DFT results

TiV2C2 (Immm) by r²SCAN → bulk modulus 213 GPa
Ca2PN3 (Cmce) by r²SCAN → bulk modulus 130 GPa
LuAsP4 (P21/m) by r²SCAN+rVV10 → bulk modulus 74 GPa
InGa2AlO6 (C2/c) by r²SCAN → bulk modulus 182 GPa
arsenolite (As4O6) (Fd-3m) by r²SCAN → bulk modulus 9 GPa; vs experiment: bulk modulus = 10.78 GPa (high-pressure XRD)
iron(II) pyroborate (P-1) by r²SCAN+U → bulk modulus 130 GPa
PbZrO4 (P2/c) by r²SCAN → bulk modulus 150 GPa
LuAuIn (P-62m) by r²SCAN → bulk modulus 99 GPa
Lu2Co2Cl (P63/mmc) by r²SCAN → bulk modulus 56 GPa
Ca5TeS4 (I4/mmm) by r²SCAN → bulk modulus 54 GPa
LaPt6B2 (R-3m) by r²SCAN → bulk modulus 192 GPa
Sc2TeO6 (P321) by r²SCAN → bulk modulus 168 GPa
SrCeN2 (R-3m) by r²SCAN → bulk modulus 124 GPa
Y5Ir3 (P63/mcm) by r²SCAN → bulk modulus 88 GPa
wurtzite magnesium telluride by r²SCAN+rVV10 → bulk modulus 38 GPa
MgV4O10 (P-1) by r²SCAN+U → bulk modulus 74 GPa
Ti5NbFe4 (P4/mmm) by r²SCAN → bulk modulus 187 GPa
KIrSe2 (P-3m1) by r²SCAN → bulk modulus 65 GPa
MnP-type IrSi (Pnma) by PBEsol → bulk modulus 234 GPa
Mn3ZnC (Pm-3m) by r²SCAN → bulk modulus 121 GPa
BaZn4GeAs2 (P4/mmm) by r²SCAN → bulk modulus 59 GPa
Cr4Al (I4/m) by r²SCAN → bulk modulus 114 GPa
AgAl5S8 (F-43m) by r²SCAN → bulk modulus 92 GPa
Zr3Te4 (Cmmm) by r²SCAN → bulk modulus 66 GPa
Hf2Zr2O (P-3) by r²SCAN → bulk modulus 137 GPa
Na2BeB2O5 (C2/c) by r²SCAN → bulk modulus 64 GPa
MgGeTeO6 (P-31c) by r²SCAN → bulk modulus 138 GPa
Mg2GaSbN4 (Pc) by r²SCAN → bulk modulus 142 GPa
SrNiSi3 (I4mm) by r²SCAN → bulk modulus 97 GPa
perovskite barium metastannate, treated as non-magnetic by r²SCAN → bulk modulus 159 GPa; vs experiment: BaSnO3 (Pm-3m): bulk modulus = 145.87 GPa (ceramic, 298 K, 95% dense, derived from measured E and G)
low cordierite Mg2Al4Si5O18 by r²SCAN → bulk modulus 133 GPa; vs experiment: Mg2Al4Si5O18 (cordierite): bulk modulus = 117 GPa (ceramic, derived from measured Young's and shear moduli, 97% dense, resonance)
MgIn2Ge2 (P-3m1) by r²SCAN → bulk modulus 52 GPa